Simulation summary

When NaCl-type lithium hydride (applied [110]–[001] shear of +5.4%) is calculated with PBEsol, the total energy per atom referenced to zero strain is 3.484 meV/atom and the τ_shear is 2.633 GPa. We ran PBEsol on Mg4GeHfO8 (P3m1) and found that its volume per atom is 11.6 Å3/atom. We ran WC on rock-salt niobium monocarbide and found that its bulk modulus B_0 is 321 GPa. In the lab, it shows a bulk modulus of 300 GPa (room-temperature experiment of Brown et al. 1966). When VSiC2 (P3m1) is calculated with PBEsol, the DOS near E_F (about ±0.2 eV) is 0.418 states/eV per atom. When galena (PbS) (Fm-3m) is calculated with LDA, the volume per atom is 24.5 Å3/atom. Measurements on PbS (Fm-3m) find a volume of 25.91 Å³/atom (150 K, diffraction). When MgHg₇S₆Se₂ (P3m1) is calculated with PET-MAD-S 1.6 (machine-learned potential), the volume per atom is 26.6 Å3/atom. When HgZnS₂ (P3m1) (+0.8% (0001) biaxial strain) is calculated with PBE, the theoretical bandgap is 0.34 eV. When LuYAl₂O₆ (P4/mmm) (at p = 1.5 GPa) is calculated with HSE06@PBE, the theoretical bandgap is 4.79 eV. When HfZr₃S₂Se₆ (Pm) (uniaxial strain ε = +3% along [010]) is calculated with PBE+D3(BJ), the a is 6.371 Å, the unit-cell edge length b is 3.819 Å, the lattice constant c is 11.93 Å, the volumetric mass density is 5.667 g/cm3, the mean NN distance is 2.613 Å and the shortest bond length from Hf to its first coordination sphere is 2.552 Å. When RbMnSbO₄ (Pnma) is calculated with PBE+U, the volume per atom is 20.7 Å3/atom. When Fe₄Co₃Pd (Im3̄m) (uniaxial strain ε = +1.5% along [111]) is calculated with EAM (force field), the volume per atom is 11.9 Å3/atom. When a sheet of HfZrSe6 (+3% biaxial strain in its plane) is calculated with LDA+SOC, the theoretical bandgap is 0.42 eV. We ran rev-vdW-DF2 on Cs2SiF6 (Fm-3m) and found that its theoretical bandgap is 6.95 eV. When L12 Ni₃Fe (Pm3̄m) (+1% (001) biaxial strain) is calculated with LDA, the theoretical bandgap is 0.00 eV. When In₅BN₆ (P31m) is calculated with SCAN, the volume per atom is 13.4 Å3/atom. When Mn5Se8 (C2/m) is calculated with TPSS (remark: doubtful: it includes the strain energy of another functional's geometry), the formation energy per atom is -0.41 eV/atom.